Computed values

1. Heusler TiRu2Al (space group Fm-3m): DFT-PBEsol E_f -0.7 eV/atom
2. D022 titanium trialuminide (space group #139), uniaxial [001] strain of +1.6%: DFT-PBEsol in-plane ρ0 × λ (⊥ c) 14.03 10⁻¹⁶ Ω m², ρλ figure of merit for c-axis transport 15.74 10⁻¹⁶ Ω m², strain energy per atom 2.547 meV/atom, axial stress under uniaxial loading (tensile positive) 3.420 GPa
3. Ni4LuY3Sb4 (space group #215): DFT-PBEsol D_calc 7.912 g/cm^3, average nearest-neighbour interatomic distance 2.700 Å, lattice constant a 6.250 Å, average distance between Lu and its 4 nearest neighbours 2.686 Å, average distance between Y and its 4 nearest neighbours 2.713 Å
4. GaAlN2 (space group R3m), +0.5% uniaxial strain along [1-100]: DFT-PBEsol average Poisson strain -0.124 %
5. B2 cobalt monoaluminide, -0.8% (001) biaxial strain: DFT-PBEsol DOS within ~0.2 eV of EF 0.416 states/eV per atom, avg. Fermi velocity vF 3.236 10⁵ m/s, direction-averaged ωp 4.028 eV, ωp (basal plane) 3.954 eV, free-carrier plasma energy in the c direction 4.172 eV, ⟨ρλ⟩ (orientational average) 17.22 10⁻¹⁶ Ω m²
6. sphalerite-type cadmium(II) selenide: rSCAN electron effective mass 0.09 m_e; vs measured: CdSe (F-43m): electron mass 0.119 m_e (film, doped, 10.5 nm, 4.2 K, cyclotron resonance)
7. Pd3Sc (space group #221), at the lattice parameters of YPd3: PET-OMAD-S (machine-learned potential) GH 47.17 GPa, Hill-averaged Young's modulus 123.3 GPa, elastic constant C11 150.4 GPa, elastic constant C12 85.05 GPa, elastic constant C44 60.32 GPa, νH 0.308
8. Ta2HfCN2 (space group #156): DFT-PBEsol in-plane ρ0 × λ (⊥ c) 6.489 10⁻¹⁶ Ω m², ρλ figure of merit for c-axis transport 7.470 10⁻¹⁶ Ω m², νH 0.271, speed of sound (longitudinal, polycrystalline) 6.141 km s⁻¹, polycrystalline transverse sound velocity 3.444 km s⁻¹, Debye temperature from elastic constants 513.6 K
9. rock-salt hafnium mononitride (space group #225), -1.2% (110) biaxial strain: DFT-PBEsol calculated energy gap 0.0 eV; vs measured: unstrained HfN (Fm-3m): band gap 0 eV (a metal, no gap)
10. cubic lithium iodide: DFT-PBEsol GH 15.01 GPa, Hill-averaged Young's modulus 36.89 GPa, elastic constant C11 42.63 GPa, elastic constant C12 12.71 GPa, elastic constant C44 15.04 GPa, highest phonon frequency at q = 0 for the cell used in the calculation 171.8 cm-1; vs measured: shear modulus 10.89 GPa (NaCl structure, polycrystal, 298 K, Voigt-Reuss-Hill average of single-crystal constants, from single-crystal elastic constants), Young's modulus 27.45 GPa (NaCl structure, polycrystal, 298 K, Voigt-Reuss-Hill average of single-crystal constants, from single-crystal elastic constants), C11 28.5 GPa (300 K), C12 14.21 GPa (NaCl type, single crystal, 295 K), C44 13.5 GPa (rock salt, single crystal)
11. ordered Mg0.25Zn0.75Se (space group #8): DFT-PBEsol electron effective mass 0.11 m_e
12. hcp yttrium (space group #194), +0.5% (0001) biaxial strain: AM05 (remark: without LO-TO splitting) highest Γ-point phonon frequency 157 cm-1